At the HSE06 level, α-Pb3V2O8 (space group C2) shows a computed smallest valence-to-conduction band separation at the same k-point of 4.08 eV.
At the HSE06 level, TlAsO2 (space group Cc) shows a computed smallest valence-to-conduction band separation at the same k-point of 3.51 eV.
At the HSE06 level, ordered CaTe0.25S0.75 (space group I4/mmm) shows a computed smallest valence-to-conduction band separation at the same k-point of 3.01 eV.
At the HSE06 level, NaBa2Cu3S5 (space group C2/m) shows a computed smallest valence-to-conduction band separation at the same k-point of 2.06 eV.
According to r2SCANh, NaNbN2 (space group R-3m) has a computed smallest valence-to-conduction band separation at the same k-point of 2.19 eV, a computed E_g (with SOC) of 1.90 eV, a ρ of 5.05 g/cc and a decomposition energy (negative if stable) of 14 meV/atom.
According to HSE06, lanthanum magnesium titanate (La2MgTiO6) (space group R-3) has a computed smallest valence-to-conduction band separation at the same k-point of 5.02 eV.
At the HSE06 level, Ca2LaTaO6 (space group P21) shows a computed smallest valence-to-conduction band separation at the same k-point of 6.06 eV and a computed E_g (with SOC) of 5.89 eV.
At the r2SCANh level, Cu2SiSe3 (space group Cc) shows a computed smallest valence-to-conduction band separation at the same k-point of 1.38 eV, a computed E_g (with SOC) of 1.36 eV, a ρ of 5.25 g/cc and a decomposition energy (negative if stable) of -1 meV/atom. Measurements on Cu2SiSe3 (Cc) find a density of 5.15 g/cm³ (β, monoclinic).
At the HSE06 level, PbSnTe2 (space group R-3m) shows a computed smallest valence-to-conduction band separation at the same k-point of 0.72 eV and a computed E_g (with SOC) of 0.13 eV.
According to HSE06, La17Sn6ReO36 (space group P1) has a computed smallest valence-to-conduction band separation at the same k-point of 1.88 eV.
At the HSE06+D3 level, nitronium tetranitratoaurate (Au(NO2)(NO3)4) (space group P21/c) shows a computed smallest valence-to-conduction band separation at the same k-point of 3.86 eV, a computed E_g (with SOC) of 3.83 eV, a ρ of 3.12 g/cc and a decomposition energy (negative if stable) of -26 meV/atom.
At the HSE06 level, zircon-type holmium orthovanadate (remark: 4f levels left out) shows a computed smallest valence-to-conduction band separation at the same k-point of 4.48 eV. As measured, it has a band gap of 3.79 eV (optical absorption).